Computed values

PBE+D3(BJ) run on MoSTe (space group P-3m1) finished: formation energy = -0.57 eV/atom
MACE-MPA-0 (machine-learned potential) run on ZrRu₂N₃ (space group Immm, #71) finished: formation energy = -0.22 eV/atom
optB88-vdW run on Ag₂In (space group P6₃/mmc, #194) (remark: doubtful: it includes the strain energy of another functional's geometry) finished: formation energy = 0.01 eV/atom
PW91 run on 3R-MoSSe (remark: doubtful: it includes the strain energy of another functional's geometry) finished: formation energy = -0.77 eV/atom
r²SCAN run on Ti₂Ru₃RhAl₂ (space group P4/mmm, #123) finished: formation energy = -0.87 eV/atom
PET-OMAD-S (machine-learned potential) run on ordered Hf₀.₅Ti₀.₅N (space group P-6m2, #187) finished: formation energy = -1.86 eV/atom
PBEsol run on InAlNSb (space group P-4m2) (remark: doubtful) finished: formation energy = -0.04 eV/atom
r²SCAN run on Sc₂YAlO₆ (space group P-6m2, #187) finished: formation energy = -3.54 eV/atom
RPBE run on ScTaO₄ (space group P-4m2, #115) (remark: doubtful: it includes the strain energy of another functional's geometry) finished: formation energy = -3.02 eV/atom
AM05 run on Mg4SSe2Te (space group P3m1) (remark: doubtful: it includes the strain energy of another functional's geometry) finished: formation energy = -1.12 eV/atom
PBE run on rocksalt YS (space group Fm-3m, #225) finished: formation energy = -2.01 eV/atom
PBEsol run on TaWMoP₃ (space group Amm2, #38) finished: formation energy = -0.75 eV/atom
PBE run on Zr2GaSi3 (space group C2/m) finished: formation energy = -0.64 eV/atom
MACE-MPA-0+D3(BJ) (machine-learned potential) run on LuTaO₄ (space group Imm2, #44) finished: formation energy = -3.40 eV/atom
PBEsol run on Zr₂V₃Fe (space group R-3m, #166) finished: formation energy = -0.15 eV/atom
PBEsol run on RuCo₂NiSi₈ (space group C2/m, #12) (remark: doubtful: it includes the strain energy of another functional's geometry) finished: formation energy = -0.48 eV/atom
LDA run on AgGeF₆ (space group P-1, #2) (remark: doubtful) finished: formation energy = -2.09 eV/atom
PBE+D3(BJ) run on WZrS3Se (space group P3m1) finished: formation energy = -1.02 eV/atom
r2SCAN+D3(BJ) run on ordered In₀.₅Ga₀.₅S (space group P-6m2, #187) finished: formation energy = -0.78 eV/atom
LDA run on ordered CoP₀.₅As₀.₅ (space group P-6m2, #187) finished: formation energy = -0.44 eV/atom
PBEsol run on Be₁₂Ta (space group I4/mmm, #139) finished: formation energy = -0.14 eV/atom
RPBE run on TiMo2N3 (space group P-3m1) (remark: doubtful: it includes the strain energy of another functional's geometry) finished: formation energy = -0.81 eV/atom
RPBE run on AlSn₂VO₈ (space group I-4, #82) (remark: doubtful: it includes the strain energy of another functional's geometry) finished: formation energy = -1.77 eV/atom
PBEsol run on BaSrHf2O6 (space group Fm-3m) (remark: doubtful) finished: formation energy = -3.40 eV/atom
WC run on TiNbGe₂ (space group Pmm2, #25) finished: formation energy = -0.39 eV/atom
LDA run on Nb₆CN₂ (space group P-31c, #163) (remark: doubtful: it includes the strain energy of another functional's geometry) finished: formation energy = -1.11 eV/atom
r²SCAN run on Be₃InPBi₂ (space group P-6m2, #187) finished: formation energy = 0.17 eV/atom
LAK run on O-form P₂O₅ (remark: doubtful: it includes the strain energy of another functional's geometry) finished: formation energy = -2.17 eV/atom [experimental value: formation enthalpy -3096 kJ/mol for P4O10 (orthorhombic, 298 K)]
revPBE run on ordered Hf₀.₅Ti₀.₅O₂ (space group P-4m2, #115) (remark: doubtful: it includes the strain energy of another functional's geometry) finished: formation energy = -2.96 eV/atom [experimental value: HfTiO4 (orthorhombic alpha-PbO2 type, disordered, Pbcn): formation enthalpy -2034 kJ/mol (powder, 298 K, oxide-melt solution calorimetry with tabulated oxide enthalpies)]
rSCAN run on β-Si₃N₄ (space group P6₃/m, #176), initialized in the P63/m phase (remark: doubtful: it includes the strain energy of another functional's geometry) finished: formation energy = -1.34 eV/atom [experimental value: formation enthalpy -828 kJ/mol (powder, 298.15 K, fluorine combustion calorimetry)]
LDA run on YScGa₂N₄ (space group Cm, #8) finished: formation energy = -1.23 eV/atom
PET-MAD-S 1.6 (machine-learned potential) run on Ca₄GaSb (space group R-3m, #166) finished: formation energy = -0.71 eV/atom